{"compound": "tetragonal Cd6S3Se2Te", "space_group": "P-4m2, No. 115", "method": "DFT (PBEsol)", "volume [Å³ per atom]": 27.3}
{"compound": "AlTe", "space_group": "Fm-3m", "system": "+0.75% uniaxial strain along [001]", "method": "PET-OMAD-S (machine-learned potential)", "volume [Å³ per atom]": 24.2}
{"compound": "orthorhombic LiRhF4", "space_group": "Cmmm, No. 65", "method": "rVV10", "volume [Å³ per atom]": 11.4}
{"compound": "rhombohedral In2Ga2S3Se", "space_group": "R3m, No. 160", "system": "+2% biaxial strain parallel to (0001)", "method": "r2SCAN+D3(BJ)", "volume [Å³ per atom]": 25.4}
{"compound": "B3 MgTe", "system": "+1% [001] uniaxial strain", "method": "LAK", "volume [Å³ per atom]": 34.7, "lab value": "unstrained MgTe (P63mc): volume 32.42 Å³/atom (diffraction)"}
{"compound": "Pb5SSe3Te", "space_group": "I4mm", "method": "WC", "volume [Å³ per atom]": 29.5}
{"compound": "trigonal V2TiSiC4", "space_group": "P3m1, No. 156", "method": "WC", "volume [Å³ per atom]": 11.4}
{"compound": "tetragonal In4GaP5", "space_group": "I-4, No. 82", "method": "HSE06 hybrid DFT", "volume [Å³ per atom]": 24.5}